Computed values

Compound; Symmetry; Case; Method; Mean atomic volume [Å³ per atom]; lab value
9R-barium manganese trioxide; -; -; r2SCAN+rVV10; 12.7; volume = 12.93 Å³/atom (diffraction)
La3OsI3; P21/m; -; r2SCAN+rVV10; 36.4; -
La1 Nb2 O7 Rb2; Cmcm, orthorhombic; -; DFT (r2SCAN); 15.2; -
Cl6 Cs3 Ga1; C2221, orthorhombic; -; r2SCAN+rVV10; 32.3; -
Ag3 Hf1 Li1 S4; P-43m, cubic; -; hybrid DFT (HSE06); 24.6; -
EuBeF4; I41/a; -; DFT (r2SCAN); 12.3; -
B1 Be1 O1 Ti3; Cmcm, orthorhombic; -; DFT (PBE); 11.0; -
I4 Tl1 Y1; P21/c, monoclinic; -; DFT (r2SCAN); 45.6; -
vanadium(II) oxide; P63/mmc, hexagonal; -; r2SCAN+U; 10.1; VO (Fm-3m): volume = 8.74 Å³/atom (diffraction)
Ba3 C2 Pt1; R-3, rhombohedral; -; hybrid DFT (HSE06); 35.7; -
Fe1 Fr1 Mo2 O8; Pnma, orthorhombic; -; r2SCAN+U; 16.8; -
Rb2ZrO3; Cmcm; -; r2SCAN+rVV10; 19.2; -
Ac1 Mn2 Na1 O6; Fm-3m, cubic; -; DFT (r2SCAN); 10.9; -
As3 Cd2 I1; C2/c, monoclinic; -; r2SCAN+D4; 26.8; volume = 26.35 Å³/atom (diffraction)
N6 Na3 O2 Sc1; R-3m, rhombohedral; -; hybrid DFT (HSE06); 12.5; -
MnP-type rhodium monoarsenide; -; -; DFT (PBE); 15.9; volume = 15.09 Å³/atom (diffraction)
Tl2MgZnF6; P4/mmm; -; DFT (r2SCAN); 13.8; -
Ga1 Mn5 Pt2; I4/mmm, tetragonal; -; DFT (r2SCAN); 14.5; -
Ba3 Bi4 F6 Te6; R-3m, rhombohedral; -; r2SCAN+rVV10; 28.3; -
Br1 Cu6 P1 S5; R3c, rhombohedral; -; hybrid DFT (HSE06); 17.8; Br1 Cu6 P1 S5 (Cc): volume = 17.41 Å³/atom (diffraction)
Ba2RuH6; Fm-3m; -; DFT (PBE); 14.5; -
Ba2 Co2 O5; I4/mmm, tetragonal; -; r2SCAN+U; 14.2; -
Li13 Sn5; P-3m1, trigonal; -; DFT (PBE); 18.1; volume = 18.20 Å³/atom (diffraction)
Cd1 Ti2; I4/mmm, tetragonal; -; DFT (r2SCAN); 18.2; volume = 18.36 Å³/atom (diffraction)
EuPdBi; P63mc; -; DFT (r2SCAN); 25.6; -
Co1 Cs1 Mn1 S3; C2221, orthorhombic; -; r2SCAN+rVV10; 24.8; -
CsRb2ScTa2O8; P-3m1; -; DFT (r2SCAN); 18.2; -
Ba1 H6 Y2; I4/mmm, tetragonal; -; DFT (r2SCAN); 13.9; -
As2 C1 N1 Ta4; P-3m1, trigonal; -; DFT (r2SCAN); 14.2; -
Na2BeSi5O12; I-4; -; DFT (r2SCAN); 12.9; -
La1 Rh1 Zn2; Pnma, orthorhombic; non-spin-polarized; DFT (r2SCAN); 19.6; -
manganese monotelluride; Cm, monoclinic; -; DFT (r2SCAN); 28.8; MnTe (P63/mmc): volume = 24.89 Å³/atom (diffraction)